First-principles data

Task: estimate the HSE06 result for a neutral Mo-on-As antisite defect in monoclinic MoPAs (C2/m) (36-atom supercell).
Answer: density of states N(E) averaged over approximately E_F ± 0.4 eV 0.265 states/eV per atom

Task: estimate the HSE06 result for rhombohedral AuCoS2 (R-3m).
Answer: theoretical min. direct gap 2.735 eV

Q: What does BEEF-vdW give for tetragonal CaPd2GaGe (P4/nmm)?
A: The density of states N(E) averaged over approximately E_F ± 0.4 eV is 0.529 states/eV per atom.

Task: estimate the TASK result for orthorhombic MgZn2S3 (100) (Cmc21) (17.4 Å thin film).
Answer: valence band maximum below the vacuum level 6.87 eV

Task: estimate the HSE06 result for tetragonal In2CdGeSe4 (I-42m).
Answer: formation energy from the elements -0.42 eV per atom

Task: estimate the r²SCAN result for rhombohedral TaTi3V6W2 (R3m).
Answer: density of states N(E) averaged over approximately E_F ± 0.4 eV 1.518 states/eV per atom and energy of mixing ΔE_mix (reference states: Ta2V3W and Ti2V3W, both in space group R-3m) 2.793 meV/atom

Q: What does PBEsol give for tetragonal Cs2PbCrCl6 (I4/m)?
A: The density of states N(E) averaged over approximately E_F ± 0.4 eV is 0.205 states/eV per atom, the near-E_F spin polarization is 100 % and the maximum site-projected spin moment is 3.437 Bohr magnetons.

Q: What does HSE06 give for tetragonal SrCa2Pd2 (100) (P4/mbm) (3.9 Å thin film)?
A: The theoretical band gap E_g is 0.00 eV.

Q: What does r²SCAN give for tetragonal Y3Cu (110) (P4/mmm) (9.8 Å thin film)?
A: The E_vac − E_F is 2.87 eV.

Q: What does r²SCAN give for Cd substituting for Sn in ZrIrSn (P-62c) (1 in 12) (remark: doubtful)?
A: The ΔE_sub is 0.93 eV.

Q: What does r2SCAN+D3(BJ)-ATM give for the (010) surface of Ga5AlP4As2 (Cm) (11.7 Å film)?
A: The CBM depth below vacuum is 4.16 eV.

Task: estimate the PBEsol result for Ru substituting for Ge in alpha-PbO2-type GeO2 (Pbcn) (1 in 8).
Answer: total magnetic moment per cell 2 Bohr magnetons and maximum site-projected spin moment 1.128 Bohr magnetons

Q: What does PBEsol give for a neutral Cu-on-Fe antisite defect in rhombohedral FeCuO3 (R-3) (40-atom supercell) (remark: not the ground state; doubtful: the moment doesn't fit the electron count, so bands are partly filled on this k-mesh)?
A: The total magnetic moment per cell is 16.31 Bohr magnetons and the maximum site-projected spin moment is 1.799 Bohr magnetons.

Q: What does r2SCAN+SOC give for a substitutional Ga impurity at the Al site (5-fold site) in tetragonal LaCoAl6 (P4/mmm) (1 of 24 replaced)?
A: The density of states N(E) averaged over approximately E_F ± 0.4 eV is 0.378 states/eV per atom.

Q: What does PBEsol+D3(BJ) give for orthorhombic ordered Ba0.75Ca0.25Te0.25Se0.75 (Amm2) (remark: doubtful: it includes the strain energy of another functional's geometry)?
A: The formation energy from the elements is -1.93 eV per atom.

Q: What does HSE06 give for monoclinic In5Sn2 (001) (C2/m) (14.7 Å thin film) (remark: doubtful)?
A: The density of states N(E) averaged over approximately E_F ± 0.2 eV is 0.436 states/eV per atom.

Task: estimate the HSE06 result for monoclinic ordered In0.4Al0.6P (100) (C2) (8.9 Å thin film).
Answer: valence band maximum below the vacuum level 5.01 eV

Task: estimate the LDA result for a substitutional Sn impurity at the In site in hexagonal ordered Mg2PtIn0.5Al0.5 (P-6m2) (1 of 4 replaced) (remark: doubtful: it includes the strain energy of another functional's geometry).
Answer: ΔE_sub -0.27 eV

Task: estimate the PBEsol result for a substitutional Sb impurity at the W site (next to 4 S and 2 Se) in a sheet of WSSe (8.33% Sb doping).
Answer: E_vac − E_F 5.08 eV

Task: estimate the HSE06 result for a neutral Sb vacancy (site 4 of 8) in triclinic ordered In0.875Al0.125Sb (P1) (32-atom supercell).
Answer: theoretical energy gap between occupied and unoccupied states 0.000 eV

Task: estimate the PBEsol result for triclinic KInAs (P-1) (remark: doubtful: it relaxed to a cell whose proportions differ from the given one's by over 8%).
Answer: hole effective mass (harmonic mean over directions) 0.735 m_0

Task: estimate the rigid-ion Morse (force field) result for triclinic MgTiO3 (P-1).
Answer: wavenumber of the lowest-lying optical phonon at the Brillouin zone centre (negative if imaginary) 131.5 cm^-1

Task: estimate the PBEsol result for MgNi3 (P-4m2).
Answer: density of states N(E) averaged over approximately E_F ± 0.4 eV 1.171 states/eV per atom, G_Hill 77.45 GPa, Young's modulus (Voigt–Reuss–Hill average) 199.2 GPa, single-crystal elastic constant C11 267.8 GPa, single-crystal elastic constant C12 85.67 GPa and single-crystal elastic constant C13 114.2 GPa

Task: estimate the PBEsol+DMFT result for a neutral Ni vacancy (site 3 of 3) in monoclinic Ni5O8 (C2/m) (26-atom supercell) (remark: not the ground state).
Answer: largest paramagnetic-state d-shell local moment at long times 1.697 Bohr magnetons and maximum instantaneous local moment of a d shell 1.817 Bohr magnetons

Task: estimate the r2SCAN+rVV10 result for trigonal Rb4K2AsBi (P3m1) (remark: doubtful: it includes the strain energy of another functional's geometry).
Answer: formation energy from the elements -0.43 eV per atom

Q: What does vdW-DF-C09 give for a substitutional P impurity at the O site (next to 4 La) in pyrochlore La2Ir2O7 (1 of 28 replaced)?
A: The density of states N(E) averaged over approximately E_F ± 0.4 eV is 0.379 states/eV per atom.

Q: What does r²SCAN give for Ba2SiSeS4 (Cm)?
A: The energy of mixing ΔE_mix (reference states: Ba2SiSe5 and Ba2SiS5, both in space group Cm) is 3.271 meV/atom.

Q: What does PBEsol give for orthorhombic Na2LiSc6Nb3N12 (Fmm2)?
A: The formation energy from the elements is -1.46 eV per atom.

Task: estimate the WC result for Ti3Al2 (R-3m).
Answer: density of states N(E) averaged over approximately E_F ± 0.4 eV 0.922 states/eV per atom, near-E_F spin polarization -1.03 % and maximum site-projected spin moment 0.520 Bohr magnetons

Task: estimate the HSE06 result for Be substituting for Cr in TiCr2 (Fd-3m) (1 in 16).
Answer: density of states N(E) averaged over approximately E_F ± 0.4 eV 0.540 states/eV per atom

Task: estimate the OFR2 result for a substitutional Ga impurity at the Pt site in tetragonal Pt2Cu3 (P42/m) (1 of 12 replaced).
Answer: density of states N(E) averaged over approximately E_F ± 0.4 eV 0.508 states/eV per atom

Experiment gives undoped AgAlTe2 (I-42d) a band gap of 2.3 eV.
Q: What does optB88-vdW give for a substitutional Pt impurity at the Ag site in tetragonal AgAlTe2 (I-42d) (1 of 8 replaced) (remark: doubtful: the moment doesn't fit the electron count, so bands are partly filled on this k-mesh)?
A: The theoretical widest DOS gap near the Fermi level E_F is 0.694 eV and the theoretical energy gap between occupied and unoccupied states is 0.000 eV.